DFT results

Calculations on Y2SeSTe (space group Imm2) with HSE06 yield a volume of 31.2 Å³/atom. With LAK, we obtain for tungsten monohydride (space group P63/mmc) (biaxially strained by -3% in the (0001) plane) a volume of 8.7 Å³/atom. With PBEsol, we obtain for potassium palladium selenide (K2PdSe2) (space group Immm) a volume of 26.3 Å³/atom. Calculations on ordered In0.6Al0.4P0.4Sb0.6 (space group R3m) (+3% uniaxial strain parallel to [1-100]) with HSEsol yield a volume of 28.5 Å³/atom. With r2SCAN+rVV10, we obtain for Zr2TiS5Se (space group Cm) a volume of 22.2 Å³/atom. Calculations on In7N2P4As (space group R3m) with PBEsol yield a volume of 22.8 Å³/atom. With rev-vdW-DF2, we obtain for gallium monoselenide (space group C2/m) a volume of 24.8 Å³/atom. Experimentally, GaSe (P63/mmc) has a volume of 24.24 Å³/atom (diffraction). Calculations on ordered Cd0.4Hg0.6Te (space group R3m) with PET-MAD-S 1.6+D3(BJ) (machine-learned potential) yield a volume of 34.7 Å³/atom. With r²SCAN, we obtain for YCuZn4 intermetallic (space group R3m) a volume of 16.2 Å³/atom. Calculations on CoAg2Sr2O2S2 (space group I4/mmm) with PBEsol yield a volume of 16.4 Å³/atom. With PET-MAD-S 1.6+D3(BJ) (machine-learned potential), we obtain for PbHg7SSe7 (space group P3m1) a volume of 29.9 Å³/atom. Calculations on Ga2SSe2 (space group Imm2) with PBEsol yield a volume of 23.4 Å³/atom. With CHGNet 0.3.0 (machine-learned potential), we obtain for Al4AsS3 (space group I4/mmm) (+3.6% uniaxial strain parallel to [001]) a volume of 19.0 Å³/atom. With PET-OMat-S (machine-learned potential), we obtain for SrAlSi (space group Cmcm) a volume of 23.3 Å³/atom. Calculations on CuAu-ordered GaAlN2 (space group P-4m2) (at 12 GPa) with PET-OMat-S (machine-learned potential) yield a volume of 10.6 Å³/atom. With MS2, we obtain for δ-AuSn (space group P63/mmc) a volume of 22.3 Å³/atom. When AuSn (P63/mmc) is measured, the volume is 22.35 Å³/atom (diffraction).